Simulation summary

compound  space group  functional  remark  result  measured
B2 ScAu  -  MS2  -  a-axis lattice constant 3.370 Å  a = 3.369 Å (experimental lattice constant quoted from earlier work)
sodium triborate  P2_1/c, No. 14  r²SCAN0  -  a-axis lattice constant 8.895 Å; cell length b 11.028 Å; c-axis lattice parameter 11.998 Å; beta 90.43 degrees  -
AuCu3-type LaPd3  -  DFT-PBE  -  a-axis lattice constant 4.231 Å  a = 4.234 Å (diffraction)
K2Mn(SO4)2·2H2O  P-1, No. 2  optB86b-vdW  -  a-axis lattice constant 6.512 Å; cell length b 7.267 Å; c-axis lattice parameter 10.704 Å; lattice angle α 72.76 degrees; beta 74.28 degrees; γ 70.37 degrees  -
Eu2O2(SO4)  C2/c  AM05  -  a-axis lattice constant 13.604 Å; cell length b 4.211 Å; c-axis lattice parameter 8.174 Å; beta 107.90 degrees  -
rock salt thorium monosulphide  -  revTPSS  -  a-axis lattice constant 5.696 Å  a = 5.68 Å (rock-salt)
γ-Ni31Si12  -  revPBE  -  a-axis lattice constant 6.710 Å; c-axis lattice parameter 12.376 Å  a = 6.667, c = 12.277 Å (γ, Ni31Si12 type)
CdCl2-type iron dichloride  -  revPBE+D3  D3 may have made this false  a-axis lattice constant 3.477 Å; c-axis lattice parameter 17.335 Å  a = 3.593, c = 17.58 Å (lawrencite, rhombohedral)
hexagonal lutetium manganite  P6_3cm, No. 185  PBE0  -  a-axis lattice constant 6.038 Å; c-axis lattice parameter 11.349 Å  a = 6.035, c = 11.36 Å (hexagonal, LuMnO3 type, prepared at 1400 °C, air-quenched)
demicheleite-(I) (bismuth thioiodide)  -  r²SCANh  -  a-axis lattice constant 8.771 Å; cell length b 4.190 Å; c-axis lattice parameter 10.655 Å  a = 8.46, b = 4.14, c = 10.15 Å (diffraction, on the paper's own axes)
full-Heusler Ru2VGe  -  vdW-DF-cx  -  a-axis lattice constant 5.963 Å  -
calcite calcium carbonate  R-3c, No. 167  B3LYP  -  a-axis lattice constant 5.033 Å; c-axis lattice parameter 17.256 Å  a = 4.99, c = 17.002 Å (trigonal)
stibiocolumbite (NbSbO4)  -  DFT-r2SCAN  -  a-axis lattice constant 5.567 Å; cell length b 4.930 Å; c-axis lattice parameter 11.915 Å  a = 5.557, b = 4.932, c = 11.795 Å (diffraction, on the paper's own axes)
orthorhombic YFO  -  DFT-PBE  -  a-axis lattice constant 5.652 Å; cell length b 7.645 Å; c-axis lattice parameter 5.287 Å  a = 5.591, b = 7.605, c = 5.283 Å (orthorhombic perovskite, 300 K, Pnma setting, powder XRD, on the paper's own axes)
Ca2 In1 Nb1 O6  P2_1/c, No. 14  revPBE  -  a-axis lattice constant 5.601 Å; cell length b 5.803 Å; c-axis lattice parameter 9.817 Å; beta 124.87 degrees  -
As1 Se2 Tl1  P2_1/c, No. 14  HSE06+D3  -  a-axis lattice constant 6.155 Å; cell length b 23.229 Å; c-axis lattice parameter 12.190 Å; beta 107.98 degrees  -